According to MACE-MPA-0 (machine-learned potential), KFeCl$_{3}$ [Pnma] ((010) plane strained biaxially by +1.5%) has a volume of 25.7 Å³/atom. Experiment gives unstrained KFeCl3 (Pnma) a volume of 23.71 Å³/atom (diffraction).